## Co2RhNi3Mg6 [Immm], under biaxial strain of -2% in the (001) plane
DFT (r2SCAN) results
remark: without LO-TO splitting
ω_max(Γ): 367 cm^-1

## D1a WNi4, +1.2% strain applied along the [110] axis
PET-OMAD-S (machine-learned potential) results
volume: 11.3 Å^3/atom
experiment: unstrained WNi4 (I4/m): volume = 11.67 Å³/atom (diffraction)